DFT-HSE06 run on Rb2MnFeC6N6 (Fm-3m), uniaxial strain ε = +1% along [111] (remark: doubtful) finished: computed electronic band gap = 2.40 eV
PBEsol+DMFT run on LuFe2CoC (P4/mmm) finished: computed electronic band gap = 0.00 eV
DFT (LDA) run on tetragonal bismuth oxybromide (P4/nmm), -4.5% biaxial (001) strain at constant perpendicular cell length finished: computed electronic band gap = 2.47 eV [experimental value: unstrained BiOBr (tetragonal layered BiOBr, P4/nmm): band gap 2.79 eV (powder, UV-visible diffuse reflectance)]
DFT-HSE06 run on Ga3Al4As4Sb3 (R3m) finished: computed electronic band gap = 1.16 eV
rev-vdW-DF2 run on PbZrO3 (lead zirconate) (Pbam), ε_biax = +3% in the (001) plane finished: computed electronic band gap = 2.79 eV
OFR2 run on Co3CuNi4 (P4/mmm) finished: computed electronic band gap = 0.00 eV
DFT-r2SCAN run on Er3GaO (Pm-3m) finished: computed electronic band gap = 0.00 eV
r2SCAN+D3(BJ) run on ZrTaS2Te2 (P3m1), -2.4% uniaxial strain along [1-100] finished: computed electronic band gap = 0.00 eV
DFT-HSE06 run on BaPb2Te3 (P-3m1), +1% biaxial (0001) strain at constant perpendicular cell length finished: computed electronic band gap = 1.79 eV
HSE12s run on Al4SnSb2Se (I-42m) finished: computed electronic band gap = 1.45 eV
DFT-HSE06 run on KRuS3 (R-3m) finished: computed electronic band gap = 0.00 eV
DFT-PBEsol run on TiTaCo (Fmmm), +4.5% biaxial (010) strain at constant perpendicular cell length finished: computed electronic band gap = 0.00 eV